CaO (calcium oxide) (Cmcm, No. 63) by HSE12s => calculated energy band gap 5.15 eV [observed: CaO (NaCl type, Fm-3m): band gap = 7.0 eV (approximate value)]
intermetallic TaW₃Ag₂ (Cmmm, No. 65) by HISS => calculated energy band gap 0.00 eV
K₂CdBr₃Cl (Cm, No. 8) by DD-r2SCANH => calculated energy band gap 5.96 eV
CdI2-type HfSe₂, +3.6% shear strain between [1-100] and [11-20] by HSEsol => calculated energy band gap 0.90 eV [observed: unstrained HfSe2 (P-3m1): band gap = 1.1 eV]
Bi₃AsTe₆ (R3m, No. 160) by rev-vdW-DF2 => calculated energy band gap 0.27 eV
scheelite-type SrMoO₄ by DD-RSH-CAM => calculated energy band gap 7.07 eV
Sn2HfGeN4 (Cm) by AM05 => calculated energy band gap 1.24 eV
ScGaN₂ (scandium gallium nitride) (P2/m, No. 10), +2.4% biaxial strain in the (100) plane by HSE06 => calculated energy band gap 2.34 eV
Hf3TiCN3 (Pmmm) by r2SCAN => calculated energy band gap 0.00 eV
Zn4S3Te (R3m), -4.5% uniaxial strain along [0001], other dimensions held by HSE06 => calculated energy band gap 1.44 eV
HfS (hafnium sulfide) (I4₁md, No. 109), -2% biaxial strain in the (001) plane by r2SCAN (remark: doubtful: the gap is so narrow that the bands may be crossed or inverted) => calculated energy band gap 0.02 eV
Mg₃RhAl₃Si₂ (magnesium rhodium aluminum silicide) (P6̄2m, No. 189) by rSCAN => calculated energy band gap 0.00 eV
SrYAgTe3 (Cmcm) by HSE12s+SOC => calculated energy band gap 1.17 eV
Pt₃SiGe₄ (R3m, No. 160) by r2SCAN+SOC => calculated energy band gap 0.00 eV
GaAl₂N₃ (gallium aluminum nitride) (Cmc2₁, No. 36), on the lattice of InAl2N3 by GW (G₀W₀@r2SCAN) => calculated energy band gap 4.28 eV [observed: GaAl2N3 (alloy, P63mc): band gap = 4.87 eV (film, optical transmittance and reflectance)]
Li₂ZrF₆ (lithium zirconium fluoride) (P3̄1m, No. 162) by GW (G₀W₀@HSE06) => calculated energy band gap 11.80 eV
B₄N₂PAs (R3m, No. 160) by HSE06 => calculated energy band gap 0.63 eV
Cd₄Hg₂Se₂TeS₃ (C2, No. 5), at 4 GPa by HSE06 => calculated energy band gap 1.22 eV
NaLiCdO₂ (sodium lithium cadmium oxide) (C2/m, No. 12) by HISS => calculated energy band gap 3.18 eV
AgHg₂GaS₄ (silver mercury gallium sulfide) (I4̄2m, No. 121) by HISS+SOC => calculated energy band gap 1.72 eV
wurtzite BAs (P63mc), +1% biaxial strain in the (10-10) plane, other dimensions held by GLLB-SC => calculated energy band gap 1.51 eV [observed: unstrained BAs (zincblende, F-43m): band gap = 1.82 eV]
W₂ZnO₄ (tungsten zinc oxide) (Fd3̄m, No. 227) by HISS => calculated energy band gap 0.00 eV
InGaAsSb (P2₁/m, No. 11), on the lattice of InGaPSb by HSE06 => calculated energy band gap 0.00 eV
intermetallic SrMg₆Y (P4/mmm, No. 123), on the lattice of CaMg6Y by LDA => calculated energy band gap 0.00 eV